Simulation summary

SrSO (Imm2) by hybrid DFT (HSE06) → calculated E_gap 2.76 eV
Ti4InSiC2 (P-6m2) by HSE12s → lowest ω_opt(Γ) (< 0 if imaginary) 86.27 cm⁻¹
Sc₄IrCoNi₂ (R3̄m, no. 166) by DFT-PBEsol → cell volume per atom 15.3 Å³ per atom
Na₃Ag₃Bi₂ (R3̄m, no. 166) by DFT-PBEsol → lowest ω_opt(Γ) (< 0 if imaginary) 35.45 cm⁻¹, reflectance at 589 nm 61.39 %, index of refraction at 589 nm 2.861, extinction coefficient at 589 nm 3.838, index of refraction at 193 nm 0.711, extinction coefficient at 193 nm 1.521
GdAu₂Mg (Fm3̄m, no. 225) by TASK → density of states within about 0.2 eV of the Fermi energy 0.514 states/eV per atom, avg. Fermi velocity vF 7.824 10⁵ m/s, DOS spin polarization near EF -2.87 %, largest on-site spin moment 6.852 Bohr magnetons
Ca₂TiGeO₆ (I4/m, no. 87) by DFT-PBEsol → formation energy -2.80 eV atom⁻¹
ZrS2 (Fd-3m) by hybrid DFT (HSE06) (remark: doubtful: it includes the strain energy of another functional's geometry) → formation energy -1.72 eV atom⁻¹ [lab value: ZrS2 (trigonal, P-3m1): formation enthalpy -569 kJ/mol, or -1.97 eV/atom]
Rb2KAu3Sb2 (R-3m) by MACE-MPA-0 (machine-learned potential) → cell volume per atom 34.3 Å³ per atom
Mn5Co6Si (Immm) by SOGGA11 (remark: doubtful: it includes the strain energy of another functional's geometry) → formation energy -0.05 eV atom⁻¹
Ta₃Cr₂ (I4/mmm, no. 139) by optB88-vdW (remark: doubtful: it includes the strain energy of another functional's geometry) → formation energy -0.02 eV atom⁻¹
L12 FePd₃ by DFT (LDA) (remark: doubtful) → avg. Fermi velocity vF 2.454 10⁵ m/s
3R-MoS₂, sheared by +4.5% between the [112̄0] and [0001] axes by HSE06+D3 → calculated direct band gap 2.272 eV, hole conductivity effective mass (directional harmonic mean) 0.712 m0, elastic strain energy 1.080 meV atom⁻¹, shear component of the stress tensor 0.569 GPa [lab value: unstrained MoS2 (2H, P63/mmc): hole mass 0.8 m_e (in the basal plane, 20 K, ARPES)]
C₃H₉ClGe (P2₁/m, no. 11), P = 4 GPa by HSE06+D3 → calculated direct band gap 7.076 eV
Co₅Si₃ (Cmmm, no. 65), at the lattice parameters of Co₅Ge₃ by DFT (LDA) → density of states within about 0.2 eV of the Fermi energy 0.695 states/eV per atom, largest on-site spin moment 0.000 Bohr magnetons
Ga₄Si₃GeO₁₄ (R3̄m, no. 166) by MACE-MPA-0 (machine-learned potential) → Voigt–Reuss–Hill shear modulus 113.2 GPa, E_VRH 289.8 GPa, elastic stiffness coefficient c11 430.7 GPa, elastic stiffness coefficient c12 208.9 GPa, elastic stiffness coefficient c13 135.8 GPa, elastic stiffness coefficient c33 252.4 GPa
La₄Ti₃O₁₂ (R3̄, no. 148) by hybrid DFT (HSE06) → calculated E_gap 4.53 eV [lab value: band gap 3.9 eV (powder, diffuse reflectance)]
Hg3Sn3S2Te4 (P4mm), on the lattice of Pb3Sn3S2Te4 by DFT (LDA) → density of states within about 0.4 eV of the Fermi energy 0.363 states/eV per atom
BAl₃N₂P₂ (P3m1, no. 156) by DFT (r2SCAN) → formation energy -0.42 eV atom⁻¹
L12 TaCo₃ (Pm3̄m, no. 221), uniaxial strain ε = -1.5% along [111] by PET-OMAD-S (machine-learned potential) → cell volume per atom 11.4 Å³ per atom [lab value: unstrained TaCo3 (Pm-3m): volume 12.36 Å³/atom (diffraction)]
Sn₂Pb₁₃Si (P3m1, no. 156) by r²SCAN+rVV10 → calculated E_gap 0.00 eV
ordered In₀.₅Al₀.₅Se (I4̄2d, no. 122) by GLLB-SC → calculated E_gap 2.55 eV
Ti₄CdSiC₂ (P6̄m2, no. 187) by DFT (r2SCAN) → cell volume per atom 13.9 Å³ per atom
KNaMnCl₆ (P312, no. 149) by hybrid DFT (HSE06) → largest on-site spin moment 3.236 Bohr magnetons
CsYO2 (P63/mmc), at 10 GPa by TASK → calculated direct band gap 4.625 eV
FeIn₄ (Im3̄m, no. 229) by DFT (LDA) → formation energy 0.00 eV atom⁻¹
Ca3W2O7 (I4/mmm) by r²SCAN+rVV10 → calculated E_gap 0.00 eV
LuAl₂ (P6/mmm, no. 191) by WC (remark: doubtful: it includes the strain energy of another functional's geometry) → formation energy -0.48 eV atom⁻¹
SbSe (Imm2, no. 44), -3% equibiaxial strain in (010) by HSE06+D3(BJ) → calculated E_gap 0.00 eV
SrO (P63/mmc) by DFT-PBEsol → formation energy -2.76 eV atom⁻¹ [lab value: SrO (rock salt, Fm-3m): formation enthalpy -141 kcal/mol, or -3.06 eV/atom]
Hf₃Sn (Cmcm, no. 63) by hybrid DFT (HSE06) (remark: doubtful: it includes the strain energy of another functional's geometry) → formation energy -0.25 eV atom⁻¹
MgMnMo₂O₈ (P2, no. 3), +1% equibiaxial strain in (010) by SevenNet-l3i5 (machine-learned potential) → elastic strain energy 1.497 meV atom⁻¹, direction-averaged in-plane stress σip (positive for tension) 2.045 GPa
CuPS₃ (P4₂/mnm, no. 136) by GAM → hole conductivity effective mass (directional harmonic mean) 1.534 m0